Computed values

Q: What does HSEsol give for Cd2SSe (space group P4/mmm, no. 123) (+0.8% uniaxial strain along [001])?
A: The calculated smallest direct gap is 1.429 eV.

Task: estimate the PBEsol+D3(BJ) result for Cs6ZnSnS6 (space group Cm, no. 8).
Answer: calculated smallest direct gap 1.977 eV

Task: estimate the DFT-HSE06 result for B4P3N (space group P-43m, no. 215).
Answer: calculated smallest direct gap 1.393 eV

Task: estimate the mBJ result for Hf3SnO8 (space group C2/m, no. 12).
Answer: calculated smallest direct gap 4.450 eV

Task: estimate the DFT-PBEsol result for SrPbHfTiO6 (space group Pmmm) (+3% biaxial strain in the (001) plane).
Answer: calculated smallest direct gap 2.225 eV

Task: estimate the DFT-PBE result for Li2TaNbO6 (space group P4/m).
Answer: calculated smallest direct gap 2.453 eV

Q: What does DFT (LDA) give for Mg6PAs3 (space group R-3m, no. 166)?
A: The calculated smallest direct gap is 0.792 eV.

Experimentally, unstrained ZnSnO3 (R-3) has an optical gap of 3.7 eV (at an unstated temperature, by optical absorption).
Q: What does PBEsol+D3(BJ) give for ZnSnO3 (space group R-3) (on the lattice of ZnGeO3)?
A: The calculated smallest direct gap is 2.061 eV.